Computed values

compound  space group  system  method  calculated band-gap energy [eV]  experiment
Hf8C5  R-3m, no. 166  +2% biaxial strain in the (0001) plane, other dimensions held  revTPSS  0.00  -
AsSbSeTe2  -  sheet, +3% biaxial strain in its plane  GLLB-SC  0.82  -
scandium orthoaluminate (ScAlO3)  C2/c, no. 15  -  HSE06 hybrid DFT  5.80  -
Fe8CoNi3  P-3m1, no. 164  -  DFT (PBE)  0.00  -
C15 RbBi2  -  -  AM05+SOC  0.00  band gap = 0 eV (a metal, no gap)
Al4N3F3  C2, no. 5  -  HSE06@PBE  4.28  -
PtCo2Al6  P4/mmm, no. 123  at 8 GPa  DFT (PBE)  0.00  -
WTeMo2O12  P4, no. 75  -0.75% biaxial strain in the (100) plane  r2SCAN meta-GGA  1.03  -
In4ScAlN6  P3m1, no. 156  -  HSE06 hybrid DFT  1.72  -
InGaSe3  C2/m  -  r2SCAN+D4  0.00  -
ordered W0.5Mo0.5S2  P-6m2, no. 187  -  GW (G₀W₀@PBE)  1.20  W0.5Mo0.5S2 (alloy, P63/mmc): band gap = 1.4 eV (photoluminescence at ambient conditions)
BaSnPCl  R3m, no. 160  -  PW91  1.14  -
ScGe2SbTe5  P3m1  +1.6% uniaxial strain along [1-100]  HSE06 hybrid DFT  0.60  -
ordered Mg0.5Hg0.5S  P-4m2, no. 115  on the lattice of CdHgS2  HSE06 hybrid DFT  1.85  -
In2AlSb2As  P3m1, no. 156  +2.4% biaxial strain in the (0001) plane, other dimensions held  r2SCAN meta-GGA  0.00  -
ordered W0.5Mo0.5O3  Amm2, no. 38  -  HSE06@PBE  3.05  -